According to DD-r2SCANH, ordered Mg₀.₂₅Zn₀.₇₅O (P4̄3m) (at 8 GPa) has a calculated E_g^dir of 4.069 eV. As measured, Mg0.25Zn0.75O (alloy, P63mc) has a band gap of 3.83 eV (film, optical absorption).